Fe-Ni compound Fe2Ni (Immm) by r2SCAN meta-GGA => magnetic moment 2.1 μB per atom
NbSiC2 (P3m1), neutral V_Nb (site 1 of 3), 48-atom cell by DFT (PBEsol) => mean outward shift of the defect site's first shell of neighbours 0.033 Å, largest shift of a host atom 0.153 Å
hafnium dioxide, film, in (001) orientation,, about 8 Å thick, with Se for the outermost O by DFT (PBEsol) => ionization energy 5.8 eV
sodium silver chloride (NaAgCl2) (P2/m), S_Cl (site 3 of 4), 1 in 12 by DFT (PBE) => lattice constant a 6.970 Å, lattice constant b 3.916 Å, lattice constant c 9.846 Å, mean distance from the doped site to its 6 nearest neighbours 2.664 Å, change in volume per atom -0.629 %
ditungsten boride (I4/mcm), neutral V_W, under -2% of biaxial strain in the (001) plane, 24-atom cell by WC => density of states within about 0.4 eV of the Fermi level 0.473 states/eV per atom
Ag3Au2InSn2 (Pm), Pd substituting for Ag (12-fold site), 16.7% Pd by DFT (PBEsol) (remark: doubtful) => lattice constant b 4.201 Å, lattice constant c 6.724 Å, change in volume per atom -1.938 %
Al2InB3N6 (P31m) by PET-MAD-S 1.6 (machine-learned potential) (remark: doubtful: the cell and its end members may not have kept one structure) => energy of mixing from AlBN2 and InBN2 in the P3m1 structure 8.262 meV/atom
BeHgZn2Se2Te2 (Pmm2) by DFT (PBEsol) => calculated band gap 0.3 eV
tungsten chromium phosphide (WCr2P3) (P-6m2), (11-20)-oriented surface, 6.2 Å film by r2SCAN meta-GGA (remark: doubtful) => surface energy 2.5 J/m²
ordered Sn0.75Ge0.25S1.5Se0.5 (P1) by r2SCAN meta-GGA (remark: doubtful) => hole mass (harmonic mean over directions) 0.834 m_e
Cd5HgS2Se4 (P3m1) by DFT (PBEsol) => formation energy -0.5 eV per atom
Ca3Zn6As3Bi2P (P31m) by optB88-vdW (remark: doubtful: it includes the strain energy of another functional's geometry) => energy of mixing from CaZn2AsBi and CaZn2AsP in the P3m1 structure 5.180 meV/atom
titanium telluride (Ti5Te4) (I4/m), (001)-oriented surface, 7.4 Å film by optB88-vdW => calculated band gap 0.0 eV
fcc copper, neutral H_i, 27-atom cell, from the pure elements by MACE-MPA-0 (machine-learned potential) => formation energy 0.2 eV
In3Al2P5 (Cm) by DFT (PBE) => calculated widest gap near the Fermi level 1.076 eV, calculated gap between filled and empty levels 1.076 eV; vs observed: In3Al2P5 (alloy, P63mc): band gap = 2.23 eV (nanostructure, 300 K, photoluminescence)
In3Ga3S2Se4 (Cm), atomically thin sheet, 2 layers by PBE+D3(BJ) => calculated band gap 1.1 eV